Computed values

compound	space group	case	method	result	expt.
ordered Hf0.5Zr0.5C	No. 166	-	DFT (PBEsol)	lattice parameter a 3.280 Å; c-axis length 16.07 Å; density 9.778 g/cm^3; mean nearest-neighbor separation 2.314 Å; shortest C nearest-neighbour distance 2.308 Å; longest center-to-vertex distance in the C coordination polyhedron 2.330 Å	-
P2Se3	No. 14	uniaxial strain ∥ [100]: +1.2%	PBE+D3(BJ)	lattice parameter a 5.566 Å; unit-cell parameter b 13.23 Å; c-axis length 8.257 Å; density 4.025 g/cm^3; mean nearest-neighbor separation 2.304 Å; shortest P nearest-neighbour distance 2.294 Å	-
Ca2ZnGe3H2	Pm	-0.8% biaxial strain in the (100) plane	DFT (PBE)	lattice parameter a 4.800 Å; unit-cell parameter b 4.129 Å; c-axis length 7.138 Å; density 4.290 g/cm^3; mean nearest-neighbor separation 2.068 Å; shortest Zn nearest-neighbour distance 1.745 Å	-
TaTiSi4	No. 22	-	r2SCAN meta-GGA	lattice parameter a 4.787 Å; unit-cell parameter b 8.300 Å; c-axis length 8.588 Å; density 6.641 g/cm^3; mean nearest-neighbor separation 2.535 Å; shortest Ta nearest-neighbour distance 2.586 Å	-
Sn2ZrHfSe8	-	freestanding sheet	DFT (PBEsol)	lattice parameter a 7.476 Å; unit-cell parameter b 13.26 Å; mean nearest-neighbor separation 2.675 Å; geometric thickness (center to center of the outermost atoms) 3.177 Å; shortest Hf nearest-neighbour distance 2.656 Å; longest center-to-vertex distance in the Hf coordination polyhedron 2.696 Å	-
VTi2Hf2N5	No. 139	under 8 GPa pressure	DFT (PBEsol)	lattice parameter a 3.036 Å; c-axis length 21.34 Å; density 9.688 g/cm^3; mean nearest-neighbor separation 2.059 Å; shortest Hf nearest-neighbour distance 2.138 Å; longest center-to-vertex distance in the Hf coordination polyhedron 2.291 Å	-
B2AsSb	No. 156	biaxial ε_∥ = -1.6%, (0001) plane	DFT (PBE)	lattice parameter a 3.495 Å; c-axis length 5.896 Å; density 5.810 g/cm^3; mean nearest-neighbor separation 2.120 Å; shortest As nearest-neighbour distance 2.082 Å; longest center-to-vertex distance in the As coordination polyhedron 2.130 Å	-
Ti2NbVO8	Immm	-1.6% biaxial strain in the (010) plane	DFT (PBEsol)	lattice parameter a 5.802 Å; unit-cell parameter b 6.565 Å; c-axis length 6.483 Å; density 4.944 g/cm^3; mean nearest-neighbor separation 1.937 Å; shortest Ti nearest-neighbour distance 1.929 Å	-
Ag2PtH2	No. 71	uniaxial strain ∥ [010]: -0.75%	DFT (PBEsol)	lattice parameter a 2.896 Å; unit-cell parameter b 3.776 Å; c-axis length 10.38 Å; density 12.08 g/cm^3; mean nearest-neighbor separation 1.781 Å; shortest Pt nearest-neighbour distance 1.682 Å	-
Cr2SrAs2	No. 139	-	DFT (PBE)	lattice parameter a 3.926 Å; c-axis length 13.10 Å; density 5.615 g/cm^3; mean nearest-neighbor separation 2.647 Å; shortest Cr nearest-neighbour distance 2.490 Å; longest center-to-vertex distance in the Cr coordination polyhedron 2.776 Å	a = 3.918, c = 13.05 Å
Bi4Se3	No. 166	-	DFT (PBEsol)	lattice parameter a 4.266 Å; c-axis length 39.46 Å; density 8.593 g/cm^3; mean nearest-neighbor separation 2.952 Å	a = 4.27, c = 39.9 Å (single crystal)
TiHfSrBaO6	No. 47	uniaxial strain ∥ [001]: +1.5%	DFT (PBE)	lattice parameter a 4.097 Å; unit-cell parameter b 5.741 Å; c-axis length 5.853 Å; density 6.602 g/cm^3; mean nearest-neighbor separation 2.185 Å; shortest Ti nearest-neighbour distance 1.993 Å	-
SnTl2Se3	No. 2	-	DFT (PBEsol)	lattice parameter a 6.453 Å; unit-cell parameter b 7.136 Å; c-axis length 7.952 Å; density 7.271 g/cm^3; mean nearest-neighbor separation 2.729 Å	SnTl2Se3 (orthorhombic, Pnma): density 7.2 g/cm³ (calculated from lattice parameters, X-ray)
PtZnGd2O6	No. 14	-	PBE+U	lattice parameter a 5.428 Å; unit-cell parameter b 5.816 Å; c-axis length 9.464 Å; angle β between the conventional lattice vectors a and c 124.7 degrees	-
AlGaIn2O6	No. 187	biaxial ε_∥ = +1.2%, (0001) plane	DFT (PBEsol)	lattice parameter a 3.333 Å; c-axis length 11.85 Å; density 6.151 g/cm^3; mean nearest-neighbor separation 1.967 Å; shortest In nearest-neighbour distance 2.191 Å; longest center-to-vertex distance in the In coordination polyhedron 2.193 Å	-
CdZn5O6	Pmm2	+0.8% biaxial strain in the (001) plane	DFT (PBE)	lattice parameter a 3.347 Å; unit-cell parameter b 10.13 Å; c-axis length 4.639 Å; density 5.650 g/cm^3; mean nearest-neighbor separation 2.023 Å; shortest Zn nearest-neighbour distance 1.995 Å	-